formula  space group  case  theory  remark  result  experimental value
orthorhombic BaZn2Si2  #44  -  DFT-PBEsol  -  density of states within about 0.2 eV of the Fermi energy 0.236 states/eV per atom  -
rhombohedral PtBiSb  #146  -1.5% biaxial strain in the (0001) plane  DFT-PBEsol  -  density of states within about 0.4 eV of the Fermi energy 0.266 states/eV per atom; strain energy 4.698 meV atom⁻¹; direction-averaged in-plane stress σip (positive for tension) -2.330 GPa  -
SbGaAs2  R3m  -  DFT (LDA)  -  calculated energy gap 0.00 eV  -
orthorhombic MgGeP2  #33  -  DFT-r2SCAN  -  average volume per atom 22.1 Å³ per atom  -
fergusonite YNbO4  #15  -2.4% uniaxial strain along [100]  MACE-MPA-0+D3(BJ) (machine-learned potential)  -  average volume per atom 12.5 Å³ per atom  unstrained YNbO4 (C2/c): volume 12.36 Å³/atom (diffraction)
Nb2CAs MAX phase  -  -  DFT-r2SCAN  -  average volume per atom 14.4 Å³ per atom  -
orthorhombic NbCl2I2  #71  -  PET-OMat-S+D3(BJ) (machine-learned potential)  -  average volume per atom 29.9 Å³ per atom  -
purple plague (AuAl2)  Fm-3m  at 8 GPa  DFT-PBEsol  -  cell length a 5.882 Å; density ρ 8.190 g/cm³; average nearest-neighbor distance 2.547 Å; distance from gold to the closest atom in its first coordination shell 2.547 Å; distance from Au to its farthest first-shell neighbor 2.547 Å; ΔV/V -5.853 %  AuAl2 (CaF2 type, Fm-3m) at ambient pressure: a = 5.999 Å; AuAl2 (fcc, Fm-3m) at ambient pressure: density 7.71 g/cm³ (X-ray density from lattice constant)
orthorhombic TiWO5  #26  -  DFT-PBE  -  heat of formation -2.44 eV atom⁻¹  -
trigonal SiC  #156  -  r²SCAN+rVV10  doubtful: it includes the strain energy of another functional's geometry  heat of formation 0.52 eV atom⁻¹  SiC (phase not stated): formation enthalpy -65.3 kJ/mol (298 K, marked uncertain)
cubic HfFe2  #227  -  DFT-PBE  -  density of states within about 0.2 eV of the Fermi energy 0.700 states/eV per atom; spin polarisation in the vicinity of the Fermi level -1.37 %; largest local spin magnetic moment μ_spin 1.882 μB  -
monoclinic InGa3Al2N6  #8  -1.5% biaxial strain in the (010) plane  DFT-PBEsol  doubtful  orientationally averaged effective hole mass (harmonic average) 0.697 mₑ  -
trigonal W2Mo2S5Se3  #156  +3.6% biaxial strain in the (0001) plane, other dimensions held  r²SCAN+D3(BJ)  without LO-TO splitting  top zone-centre optical mode 429 cm-1  -
trigonal YLiOS  #156  -  MACE-MPA-0 (machine-learned potential)  -  bulk modulus B 77 GPa  -
rhombohedral TiHfCN  #166  -1% uniaxial strain along [11-20]  PET-OMAD-S (machine-learned potential)  -  strain energy 1.303 meV atom⁻¹; longitudinal stress in uniaxial tension (+) or compression (−) -3.885 GPa  -
orthorhombic Sn2CO6  #21  -  RPBE  doubtful: it includes the strain energy of another functional's geometry  heat of formation -0.95 eV atom⁻¹  -
tetragonal SnAl2HfO6  #123  -  LAK  doubtful: it includes the strain energy of another functional's geometry  heat of formation -2.69 eV atom⁻¹  -
rhombohedral Li3Ag3Sn2  #160  -  DFT-PBE  -  density of states within about 0.2 eV of the Fermi energy 0.258 states/eV per atom  -
tetragonal BaSr2Sn3O9  #123  +2.4% uniaxial strain along [110], other dimensions held  DFT-PBEsol  -  calculated smallest direct gap 1.478 eV  -
trigonal Nb2MoCN2  #156  -  DFT-r2SCAN  -  density of states within about 0.2 eV of the Fermi energy 0.191 states/eV per atom  -
hexagonal Ti3Hf  #194  -  DFT-r2SCAN  -  average volume per atom 18.6 Å³ per atom  -
BaSnO2S  P4/mmm  -  DFT-PBEsol  -  heat of formation -1.69 eV atom⁻¹  -
GaAlNAs  Pmm2  +1.8% shear strain between [001] and [100]  PET-MAD-S 1.6 (machine-learned potential)  -  strain energy 1.299 meV atom⁻¹; shear stress σs 1.418 GPa  -
orthorhombic SnGe  #53  +1% biaxial strain in the (001) plane  rSCAN  -  density of states within about 0.2 eV of the Fermi energy 0.068 states/eV per atom; strain energy 1.610 meV atom⁻¹; direction-averaged in-plane stress σip (positive for tension) 0.884 GPa  -
monoclinic PdNi2  #15  -0.8% biaxial strain in the (010) plane  DFT-PBEsol  -  density of states within about 0.2 eV of the Fermi energy 1.590 states/eV per atom; spin polarisation in the vicinity of the Fermi level -80.40 %; largest local spin magnetic moment μ_spin 0.774 μB; strain energy 2.005 meV atom⁻¹; direction-averaged in-plane stress σip (positive for tension) -3.098 GPa  -
antiperovskite Co3SnC  #221  +2.4% biaxial strain in the (001) plane, other dimensions held  DFT-PBE  -  net magnetic moment μ 0.42 μB/atom  -
orthorhombic CuTa3O8  #59  -  DFT-PBE  -  electron effective mass 1.50 mₑ  -
hexagonal ScCo4Si  #187  +1.2% biaxial strain in the (0001) plane  DFT-PBE  -  average volume per atom 13.2 Å³ per atom  -
rhombohedral InGaZnO4  #160  +2% uniaxial strain along [11-20]  DFT-PBEsol  -  mean transverse normal strain -0.707 %  -
monoclinic HgZn3S3Te  #8  +1.5% uniaxial strain along [001], other dimensions held  Stillinger-Weber (force field)  -  strain energy 1.936 meV atom⁻¹; longitudinal stress in uniaxial tension (+) or compression (−) 1.781 GPa  -
monoclinic Ba2BiTaO6  #14  -  DFT-PBEsol  -  average volume per atom 15.4 Å³ per atom  -
cubic Dy2Hf2O7  #227  +1% uniaxial strain along [110]  DFT-PBEsol  -  largest local spin magnetic moment μ_spin 4.816 μB; longitudinal stress in uniaxial tension (+) or compression (−) 2.159 GPa  -